First-principles data

crystal; symmetry; system; lab value; method; calculated electronic band gap [eV]
rhombohedral MgZnSc3AlO8; R3m, #160; -; -; GGA-PBE; 3.86
tetragonal Hf3TiO8; I-42m, #121; -; -; GGA-PBE; 3.42
rhombohedral Bi2Te2Se; R-3m, #166; atomically thin sheet, 2 layers; bulk Bi2Te2Se (tetradymite, rhombohedral, R-3m): band gap 0.26 eV (powder, 300 K, diffuse reflectance FT-IR); HSE06@PBE; 0.75
monoclinic FeC2N2Te2; C2/m, #12; -; -; LDA; 0.53